Task: estimate the r2SCAN meta-GGA result for Lu2Cd in P63/mmc.
Answer: ρ 9.96 g/cc, formation energy with respect to competing phases 12 meV/atom, cohesive energy 3.45 eV/atom and total density of states (TDOS) at EF 0.36 per eV per atom

Task: estimate the r2SCAN meta-GGA result for V2P in P-62m.
Answer: ρ 5.90 g/cc, formation energy with respect to competing phases 25 meV/atom, cohesive energy 5.09 eV/atom and total density of states (TDOS) at EF 0.35 per eV per atom

Task: estimate the r2SCAN meta-GGA result for potassium triselenide in No. 36.
Answer: ρ 3.38 g/cc, formation energy with respect to competing phases -30 meV/atom and cohesive energy 2.81 eV/atom
Measurements on it find a density of 3.31 g/cm³ (directly measured, not X-ray density).

Q: What does r²SCAN+U (U by linear response) give for francium manganese fluoride (FrMnF3) in No. 194 (element: Mn)?
A: The r²SCAN+U bandgap Eg (U from r²SCAN linear response, no V) is 4.69 eV.

Task: estimate the HSE06 hybrid DFT result for lanthanum titanium tantalum oxide (LaTiTaO6) in No. 163.
Answer: calculated VBM–CBM gap 5.28 eV

Q: What does r2SCAN meta-GGA give for the Y-Pt-Hg-Pb compound Y3Pt2HgPb3 in No. 119 (non-spin-polarized)?
A: The E_f is -0.85 eV/atom.

Q: What does r2SCAN meta-GGA give for the K-La-Mg-Pb compound KLaMg2Pb2 in No. 129?
A: The total magnetic moment per atom is 0.00 μB per atom.

Task: estimate the r²SCAN+rVV10 result for bismuth monosulfide in No. 12.
Answer: volume 27.4 Å3/atom

Task: estimate the r2SCAN meta-GGA result for Li3PtSn in R3m.
Answer: volume 16.2 Å3/atom

Q: What does r2SCAN meta-GGA give for the Fe-Zn compound FeZn3 in No. 221?
A: The total magnetic moment per atom is 0.56 μB per atom.

Q: What does DFT (PBE) give for LaSeI in No. 59?
A: The ρ is 4.10 g/cc, the formation energy with respect to competing phases is 5 meV/atom and the cohesive energy is 4.54 eV/atom.

Task: estimate the r²SCAN+D4 result for α-bismuth triborate.
Answer: volume 11.0 Å3/atom
Experimentally, it has a volume of 11.13 Å³/atom (diffraction).

Task: estimate the DFT (PBEsol) result for LaRu2AsP in No. 129.
Answer: volume 17.7 Å3/atom

Q: What does r2SCAN meta-GGA give for TiNi2Al5 in P4/mmm?
A: The volume is 13.7 Å3/atom.

Task: estimate the DFT (PBE) result for the Ce-Co-Ga compound Ce2Co3Ga in No. 166.
Answer: calculated VBM–CBM gap 0.00 eV

Task: estimate the r2SCAN meta-GGA result for scandium iron hydride (Sc2FeH2) in No. 139 (non-spin-polarized).
Answer: ρ 4.26 g/cc, cohesive energy 3.73 eV/atom and total density of states (TDOS) at EF 0.529 per eV per atom